Computed values

PET-OMat-S (machine-learned potential) gives As2Au2BaMg (No. 164) (remark: without LO-TO splitting) a top zone-centre optical mode of 197 cm⁻¹.

LDA predicts that Hf2S (No. 194) has a mean atomic volume of 18 Å³/atom.

PBEsol gives Co4Mn3Sn2 (No. 164) a mean atomic volume of 13 Å³/atom.

In the lab, MgTe (P63mc) shows a volume of 33.00 Å³/atom (diffraction). PET-MAD-S 1.6 (machine-learned potential) gives zinc blende MgTe a mean atomic volume of 34 Å³/atom.

HSE06 gives Ge5SeSnTe5 (No. 8) (uniaxial [001] strain of -1.5%) a calculated band-gap energy of 0.6 eV.

Measurements on NNb (P63/mmc) find a volume of 10.55 Å³/atom (diffraction). r2SCAN-L gives anti-NiAs-type NNb a mean atomic volume of 11 Å³/atom.

r2SCAN+D3(BJ)-ATM gives ScPtCuAl (F-43m) a mean atomic volume of 15 Å³/atom.

WC gives PdTe (No. 216) a DOS within ~0.2 eV of EF of 0.822 states/eV per atom and a ⟨vF⟩ of 7.271 10⁵ m/s.

LDA gives Au3Co3Mn2 (No. 47) a net magnetic moment μ of 1.4 μB per atom.

PBEsol predicts that LaPtPO (P4/nmm) has an a-axis lattice constant of 4.178 Å, a unit-cell edge length c of 8.019 Å, a volumetric mass density of 9.038 g/cc and a nearest-neighbor distance averaged over all atoms of 2.388 Å.

PBEsol predicts that NbVO4 (Pmc21) has a formation energy of -2.5 eV atom⁻¹.

MACE-MPA-0 (machine-learned potential) gives NaBaZrNbO6 (F-43m) a formation energy of -3.0 eV atom⁻¹.

PBEsol predicts that C2SiTi (No. 160) (R3m-type order, 12% pairs of dissimilar atoms) has a mean atomic volume of 12 Å³/atom.

GW (G0W0 from r2SCAN) predicts that BInN2 (No. 156) (with the lattice vectors of GaBN2) has a calculated direct band gap of 2.760 eV.

PET-MAD-S 1.6 (machine-learned potential) predicts that O11SrTa2V2 (No. 8) (remark: without LO-TO splitting) has a top zone-centre optical mode of 999 cm⁻¹.

r2SCAN predicts that AsHf2Mg2Sb (No. 63) (-0.5% (001) biaxial strain) has a DOS within ~0.4 eV of EF of 0.405 states/eV per atom, an energy difference ΔE with respect to the unstrained lattice of 0.686 meV atom⁻¹ and a mean in-plane normal stress in the tension-positive convention of -1.045 GPa.